| formula | space group | system | lab value | method | remark | result |
|---|---|---|---|---|---|---|
| Sc$_{2}$GeN | P6$_{3}$/mmc, hexagonal | - | - | LDA | - | electronic density of states near the Fermi level (within about 0.2 eV) 0.289 states/eV per atom |
| Sc$_{4}$Ag$_{4}$Al$_{3}$In | Imm2, orthorhombic | - | - | optB88-vdW | - | theoretical energy band gap 0.00 eV |
| MgGeO$_{3}$ | R32, rhombohedral | on the lattice of MgSiO3 | unstrained MgGeO3 (Pbca): optical gap 5.68 eV (polycrystal, 295 K, diffuse reflectance) | GW (G₀W₀@r2SCAN) | - | theoretical energy band gap 7.06 eV |
| Fr4ZnAs2 | R-3m | - | - | HISS+SOC | without LO-TO splitting | ω$_{max}$(Γ) 325 1/cm |
| CsNaCdS$_{2}$ | I$\bar{4}$m2, tetragonal | - | - | PET-OMat-S (machine-learned potential) | - | elastic stiffness coefficient c$_{44}$ 4.22 GPa; Hill-averaged Poisson ratio 0.290; v$_{L}$ (polycrystal) 2.932 km/s; isotropic aggregate V$_{S}$ 1.595 km/s; θ$_{D}$ from the mean sound velocity 172.2 K |
| GeSSe | I212121 | - | - | PBEsol | - | average volume per atom 25.1 Å3/atom |
| NbZrMo$_{4}$ | F$\bar{4}$3m, cubic | - | - | PBEsol | - | lowest Γ-point phonon frequency excluding acoustic modes (imaginary reported as negative) 157.3 1/cm |
| BaNiZnBr6 | P312 | - | - | r2SCAN | - | formation energy -1.46 eV atom⁻¹ |